Simulation summary

Sc4SiO8 in C2/m by optB86b-vdW => calculated energy gap 3.60 eV
gamma-Sr₂GeSe₄ by DSH => calculated energy gap 3.37 eV [measured: band gap = 2.0 eV (optical)]
ordered Mg₀.₂₅Zn₀.₂₅Cd₀.₅Te₀.₅Se₀.₅ in Cm by MACE-MPA-0 (machine-learned potential) => bulk modulus 40 GPa
ScIn3Te6 in R3 by r2SCAN+D3(BJ) (remark: doubtful: it includes the strain energy of another functional's geometry) => formation energy from the elements -0.60 eV per atom
NiCN₂ in R3̄m by DFT-r2SCAN => formation energy from the elements 0.02 eV per atom
ordered AlP₀.₂₅As₀.₅Sb₀.₂₅ in P4̄m2 by GFN1-xTB (tight binding) (remark: without LO-TO splitting) => highest optical phonon frequency at Γ 405 cm^-1
Ta₂NbCN₂ in Cm by SevenNet-l3i5 (machine-learned potential) => S-wave velocity of the polycrystalline material 3.870 km/s, Debye temperature from elastic constants 572.3 K
BaSiF₆ in R3̄ by DFT-HSE06 (remark: doubtful: it includes the strain energy of another functional's geometry) => formation energy from the elements -3.67 eV per atom [measured: BaSiF6 (R-3m): formation enthalpy = -2894 kJ/mol (298 K)]
ZrSiC2 in P3m1, +2.4% biaxial strain in the (0001) plane by DFT-r2SCAN => a-axis lattice constant 3.459 Å, cell length c 5.274 Å, crystal density 4.354 g/cc, mean distance to the closest neighbouring atom 1.963 Å, minimum first-shell coordination distance d_min of Si 1.845 Å, maximum first-shell bond length around silicon 2.055 Å
SrPtGe₃ in I4mm, using the SrNiGe₃ cell parameters by DFT-HSE06 (remark: without LO-TO splitting) => highest optical phonon frequency at Γ 260 cm^-1
3R-WS₂ in R3m, 1 GPa by HSE06+D3(BJ) => calculated energy gap 1.28 eV [measured: WS2 (3R, R3m) at ambient pressure: optical gap = 2.07 eV]
ilmenite-type MnNiO₃, (0001) plane strained biaxially by -3% by ωB97X => net magnetization 0.20 μ_B/atom [measured: unstrained MnNiO3 (R-3): saturation moment per atom = 0.152 μB (0 K)]
ScMn₂Si₂ in I4/mmm by DFT-PBEsol => elastic stiffness coefficient c13 107.3 GPa, elastic stiffness coefficient c33 272.0 GPa, elastic stiffness coefficient c44 89.58 GPa, largest atomic spin magnetic moment 1.685 μ_B, Voigt-Reuss-Hill Poisson ratio ν_VRH 0.345
Ag₄TiTe₃S in Cm by DFT-r2SCAN => maximum zone-centre vibrational frequency of the computational cell 370.6 cm^-1, ΔH_mix relative to Ag₄TiTe₄ (I4̄2m) and Ag₄TiS₄ (I4̄2m) 5.750 meV/atom
Ru3CuAl4 in P4/mmm by r2SCAN+SOC => calculated energy gap 0.00 eV
ScGe₂BiSe₅ in P3m1 by DFT-HSE06 => calculated energy gap 0.00 eV